Calculated properties

Within HSE, W2PtCoP4 (space group P-3m1) (at the lattice parameters of CoNiW2P4) is found to have an average DOS within approximately ±0.2 eV of the Fermi level of 0.208 states/eV per atom.
Within GGA-PBEsol, HfInPd2 (space group P4/mmm) (at the lattice parameters of Pd2InAl) is found to have an average DOS within approximately ±0.2 eV of the Fermi level of 0.677 states/eV per atom and a mean Fermi velocity ⟨v_F⟩ of 4.605 10⁵ m/s.
V2ZrS4Se2 (space group P-3m1) (-2.25% (0001) biaxial strain, out-of-plane dimension fixed) was studied in rVV10 (remark: without LO-TO splitting), where its ω_max(Γ) equals 376 cm-1.
ScBaGeF (space group P4/nmm) ((110) biaxial strain, ε = +1%) was studied in DD-r²SCANH, where its calculated E_gap equals 1.57 eV.
VCuAgSO3 (space group P1) was studied in MACE-MPA-0 (machine-learned potential), where its average volume per atom equals 17.5 Å³/atom.
Within PET-MAD-S 1.6 (machine-learned potential), Ag8SF6 (space group R-3) (remark: without LO-TO splitting) is found to have an ω_max(Γ) of 346 cm-1.
Within PET-MAD-S 1.6 (machine-learned potential), AgBaCl6 (space group R-3m) (remark: without LO-TO splitting) is found to have an ω_max(Γ) of 268 cm-1.
Within DFT-LDA, Al3InAs2Sb2 (space group R3m) ((0001) biaxial strain, ε = -1.5%) is found to have an average volume per atom of 26.1 Å³/atom.
Within WC, Nb3CrRu4 (space group Im-3m) is found to have an average DOS within approximately ±0.2 eV of the Fermi level of 0.874 states/eV per atom, a spin polarisation near the Fermi level of 32.80 % and a highest spin moment of any atom of 2.822 μB.
Sr4Sb2O (space group I4mm) (+1.2% biaxial strain in the (001) plane) was studied in r²SCAN, where its strain-induced change in total energy equals 2.379 meV/atom and its half-trace of the in-plane stress tensor (compression negative) equals 1.051 GPa.
MnFe2In (space group Fm-3m) was studied in SevenNet-0 (machine-learned potential), where its formation energy per atom equals 0.24 eV atom⁻¹.
B2S3 (space group Cmc2_1) (uniaxial strain ε = +1% along [100]) was studied in r²SCAN+D3(BJ), where its average volume per atom equals 14.2 Å³/atom. Measurements on unstrained B2S3 (P21/c) find a volume of 20.04 Å³/atom (diffraction).